monoclinic Sr₂CuP₂O₈ (No. 12); HSE06 (remark: not the ground state); maximum site-projected spin moment 0.770 Bohr magnetons
Co3Cu2Al8 (Cmmm), (110) surface, 6.5 Å film; PBEsol; calculated Eg 0.00 eV
trigonal ScAgTe₂ (No. 164), substitutional Se impurity at the Te site (Se_Te), Se doping level: 5.56%; PBEsol; calculated energy separation between the highest filled and lowest empty states 0.015 eV
monoclinic Mo₃ReS₅Se₃ (No. 8), neutral S monovacancy (V_S) (site 5 of 5), cell size N_atoms = 24; HISS; D(E) averaged from about 0.4 eV below to about 0.4 eV above EF 0.271 states/eV per atom
monoclinic Sn₃Pt₂S₁₀ (No. 12), 2D slab, 2 ML; HISS; valence band maximum below the vacuum level 7.24 eV
hexagonal BaCdOSe (No. 186), substitutional Cu impurity at the Cd site (Cu_Cd), 1 out of 8; DD-RSH-CAM; calculated energy separation between the highest filled and lowest empty states 3.354 eV; net spin magnetic moment per cell 1 Bohr magnetons; maximum site-projected spin moment 0.902 Bohr magnetons
SrCa2V2O8 (C2/m); PBEsol (remark: doubtful: the cell and its end members may not have kept one structure); alloy formation enthalpy from the C2/m parent compounds Ca₃V₂O₈ and Sr₃V₂O₈ -0.912 meV/atom
triclinic In₂AlPAs₂ (No. 1), neutral As self-interstitial (Asᵢ), 24-site supercell, all Δμ = 0 relative to the elemental phases; HSE06 (remark: doubtful: it includes the strain energy of another functional's geometry); E_f 3.54 eV
orthorhombic La₁₂Sc₆CoPt₁₁ (No. 38); HSE06; D(E) averaged from about 0.4 eV below to about 0.4 eV above EF 0.805 states/eV per atom
trigonal ordered W₀.₇₅Mo₀.₂₅SSe₀.₅Te₀.₅ (No. 156), neutral Se-on-S antisite defect (Se_S) (site 3 of 4), 48-site supercell, all Δμ = 0 relative to the elemental phases; MACE-MPA-0+D3(BJ) (machine-learned potential); E_f 0.41 eV
Fe5Si3 (P63/mcm), Li substituting for Si, 1 in 12; PBEsol+DMFT; largest persistent d-electron local moment in the paramagnet 1.588 Bohr magnetons; maximum instantaneous local moment of a d shell 2.248 Bohr magnetons
monoclinic Nb₂TiVS₅O₃ (No. 8); optB86b-vdW+U; D(E) averaged from about 0.4 eV below to about 0.4 eV above EF 0.184 states/eV per atom; spin polarization near EF 13.44 %; maximum site-projected spin moment 1.855 Bohr magnetons
tetragonal Cs₂US₄ (No. 139), substitutional vanadium impurity at the U site, 1 out of 5; PBEsol; net spin magnetic moment per cell 1 Bohr magnetons; maximum site-projected spin moment 0.183 Bohr magnetons
rhombohedral magnesium hafnate (No. 148), neutral Hf monovacancy (V_Hf), 40-site supercell, all Δμ = 0 relative to the elemental phases; PBEsol; E_f 15.94 eV
tetragonal TaNb₂Mo₃ (No. 123), substitutional Ti impurity at the Nb site (Ti_Nb), 1 out of 8; HSE06 (remark: doubtful: it includes the strain energy of another functional's geometry); energy of substitution 0.36 eV
tetragonal TaPd₆Zn (No. 123), neutral Pd-on-Ta antisite defect (Pd_Ta), cell size N_atoms = 32; OFR2; D(E) averaged from about 0.4 eV below to about 0.4 eV above EF 0.740 states/eV per atom
EuAl3B4O12 (R32); PBEsol; D(E) averaged from about 0.4 eV below to about 0.4 eV above EF 0.464 states/eV per atom; spin polarization near EF 85.35 %; maximum site-projected spin moment 6.090 Bohr magnetons
tetragonal dihafnium silicide (No. 140), substitutional Cu impurity at the Hf site (Cu_Hf), Cu doping level: 25%; r2SCAN; cell length a 6.314 Å; lattice parameter c 5.191 Å; mean dopant–neighbour distance over the 15 closest atoms 3.087 Å; volume change per atom -6.974 %
rhombohedral Mg₂SeI₂ (No. 166), 2D slab, 2 ML; HSE12; valence band maximum below the vacuum level 6.95 eV
scheelite-type scandium vanadate (No. 88), (001) facet, 10.5 Å thick; PET-MAD-S 1.6 (machine-learned potential); E_surf 0.64 J/m2
tetragonal NdCuGa₃ (No. 107); PBEsol; volume per atom 18.1 Å³/atom; vs experiment: volume = 18.39 Å³/atom (293 K, diffraction)
β-indium monoselenide, substitutional Cd impurity at the In site (Cd_In), 1 out of 16; HSE06+D3(BJ); calculated max. energy gap near EF 0.820 eV; calculated energy separation between the highest filled and lowest empty states 0.000 eV; vs experiment: undoped InSe (P63/mmc): band gap = 1.34 eV (single crystal, 17 K, optical absorption edge)
TiTaAl (P63/mmc), (10-10) surface, 7.9 Å film; HSE12 (remark: doubtful: it includes the strain energy of another functional's geometry); E_surf 2.75 J/m2
monoclinic Rh₂Co₃Ni (No. 12); r2SCAN (remark: doubtful); compression modulus 223 GPa
monoclinic TlCuBiCl₆ (No. 5), (100) facet, 10.4 Å thick; HSE06; E_surf 0.13 J/m2
IrNi2Sb6 (P-31m), (11-20) surface, 13.3 Å film; PBEsol; E_surf 1.18 J/m2
germanium monosulfide, substitutional N impurity at the S site (N_S) in a sheet, N doping level: 6.25%; HSE06 (remark: doubtful: a missing or small moment may come from starting with too little spin, or none); calculated max. energy gap near EF 2.457 eV; calculated energy separation between the highest filled and lowest empty states 0.000 eV
tin diselenide, substitutional Bi impurity at the Se site (Bi_Se) in a sheet, 1 out of 24; r2SCAN (remark: doubtful); WF 5.77 eV
rhombohedral Bi₃ScO₆ (No. 148); HSE06; calculated Eg 3.43 eV
ScZr8 (P6/mmm), (10-10) surface, 14.9 Å film; HSE06; calculated Eg 0.00 eV
LaNiRuGe2 (I-4m2), neutral Ge-on-Ni antisite, 25-atom cell; r2SCAN+rVV10; D(E) averaged from about 0.4 eV below to about 0.4 eV above EF 0.624 states/eV per atom
Hf3Zr3CN3 (P1), neutral Hf-on-Zr antisite (next to 2 C and 4 N), 30-atom cell, from the pure elements; optB88-vdW (remark: doubtful: it includes the strain energy of another functional's geometry); E_f 0.09 eV